antimony telluroiodide (R3m, #160) | r²SCAN+rVV10 | hole mass in the heaviest direction: 0.74 mₑ | holes' distance to the next band at their edge: 1.20 eV | electrons' least distance to the next band, among the states near their edge: 0.41 eV | holes' least distance to the next band, among the states near their edge: 1.07 eV | greatest mass of either carrier in any direction: 0.74 mₑ | greater of the two carriers' density-of-states masses: 1.43 mₑ
Pd2MgK2 (P4/nmm, #129) | r2SCAN meta-GGA | density: 2.87 g/cm³ | energy above competing phases: 68 meV/atom | cohesive energy: 2.61 eV/atom | states at Fermi level: 0.41 per eV per atom
niobium trisulfide-I (P-1, #2) | r²SCAN+D4 | net moment: 0.00 μB/atom
In3NbMoS4 (P3m1) | r²SCAN, from the optical spectrum | plasma energy of the free electrons: 4.90 eV
AlTc2Si2 (I4/mmm, #139) | isotropic Eliashberg theory in PBEsol | superconducting temperature by isotropic Eliashberg theory: 7.6 K
Pb4B5P5O24 (R3, #146) | r2SCAN meta-GGA | net moment: 0.00 μB/atom
CoNa2H5 (P4/mmm, #123) | HSE06 hybrid DFT | theoretical least direct gap: 2.80 eV
Rb2LiH6B (P-4m2, #115) | r2SCAN meta-GGA | net moment: 0.00 μB/atom
PaLaN2Se (Amm2, #38) | r²SCAN+rVV10, from the elastic constants | longitudinal sound speed of a polycrystal: 4.52 km/s | shear sound speed of a polycrystal: 2.41 km/s | Debye temperature from the elastic constants: 283 K
pyrite-type CdSe2 (Pa-3, #205) | HSE06 hybrid DFT | theoretical least direct gap: 1.72 eV
sodium tin trichloride (R3c, #161) | r2SCAN meta-GGA | bulk modulus: 9 GPa
KNO3 (C2/m) | r2SCAN meta-GGA | volume: 15.6 Å³/atom; vs experimental value: KNO3 (R3m): volume 15.53 Å³/atom (298 K, diffraction)
CoP2 (Pnnm) | PBEsol, harmonic | lowest optical phonon at Γ (negative if imaginary) by PBEsol: 220 cm⁻¹ | highest phonon at Γ without the LO shift by PBEsol: 470 cm⁻¹ | lowest phonon among the waves that double the cell (negative if imaginary) by PBEsol: -224 cm⁻¹ | most imaginary phonon (negative, or 0 if there is none) by PBEsol: -224 cm⁻¹ | top of the phonon spectrum by PBEsol: 478 cm⁻¹
WNa2S4 (I-42m, #121) | r²SCAN+rVV10 | volume: 25.5 Å³/atom
CuLuBaS3 (Cmcm, #63), temperature: 300 | r²SCAN+rVV10 | lattice thermal conductivity in its best direction at 300 K by the Boltzmann equation in r2SCAN: 5.33 W/(m K) | lattice thermal conductivity in r2SCAN with dispersion forces at 300 K in the worst direction: 2.39 W/(m K) | ratio of the lattice thermal conductivity in r2SCAN with dispersion forces at 300 K in the best direction to that in the worst: 2.2 | mean lattice thermal conductivity with one isotope of each element at 300 K by the Boltzmann equation in r2SCAN: 3.69 W/(m K) | mean width of the phonons, as a share of their frequency, in r2SCAN with dispersion forces at 300 K: 1.4 % | share of the heat-carrying phonons' scattering that is by four-phonon collisions at 300 K by the Boltzmann equation in r2SCAN: 14 %
In2K2SiS4 (P2_1, #4) | HSE06 hybrid DFT | theoretical band gap: 2.44 eV